Fe2Co3Ni3 in #115 by r2SCAN+rVV10 (remark: doubtful: it includes the strain energy of another functional's geometry) -> heat of formation -0.1 eV per atom
GaAl4As5 in R3m, +1% biaxial strain in the (11-20) plane by PET-OMat-S (machine-learned potential) -> E_strain 2.098 meV atom⁻¹, mean in-plane stress (negative in compression) 1.396 GPa
VTa2NbO8 in #35, biaxially strained by +2% in the (001) plane by LDA -> density of states within about 0.4 eV of the Fermi energy 0.432 states/eV per atom, spin polarization around the Fermi energy 23.41 %, maximum local spin moment 1.891 μ_B
ordered GaTe0.5Se0.5 in #187, under an applied pressure of 2 GPa by r2SCAN+rVV10 -> calculated minimum direct band gap 0.615 eV; vs experiment: GaTe0.5Se0.5 (alloy, monoclinic, C2/m): band gap = 1.8 eV (nanostructure, photoluminescence)
Na2H8AsPO10 in Pm, at 3 GPa by HSE06@PBE -> calculated minimum direct band gap 6.646 eV
W3Ag in #10, -3% strain applied along the [010] axis by LDA -> density of states within about 0.2 eV of the Fermi energy 0.629 states/eV per atom
Sr4PrMn5O15 in C2/m by PBE+U -> heat of formation -2.6 eV per atom
TaNbO5 in P21/m, +3% biaxial strain in the (001) plane, other dimensions held by PBE -> average nearest-neighbor distance 1.968 angstrom, shortest center-to-vertex distance in the Nb coordination polyhedron 1.891 angstrom, d_max from Nb to its first coordination shell 2.311 angstrom
CdHgSeTe in R3m, +0.5% uniaxial strain along [0001] by PBEsol -> mean lateral strain ε_lat -0.152 %
Ti2CN in #166 by r2SCAN -> atomic volume 10 Å3/atom
YScInN3 in P-3m1, P-3m1 order with 33% unlike pairs by PET-OMAD-S (machine-learned potential) -> heat of formation -1.2 eV per atom
VReSe2S2, 2D sheet, uniaxial strain εyy = -1%, y in-plane and ⊥ shortest lattice vector by PBE (remark: doubtful) -> ionization potential 5.3 eV
Al5N4As in #82 by r2SCAN -> θD from elastic constants 747.1 K
α-dimagnesium silicate, +1.6% strain applied along the [100] axis by r2SCAN -> d_max from Si to its first coordination shell 1.661 angstrom, mean lateral strain ε_lat -0.322 %
ordered Sc0.5Al0.5N in #166, +3% uniaxial deformation along [11-20], cell otherwise fixed by rSCAN (remark: doubtful) -> electron band mass 0.39 m_0
TmDyFe6 in #194 by PBE -> lattice parameter a 5.762 angstrom, lattice constant c 8.624 angstrom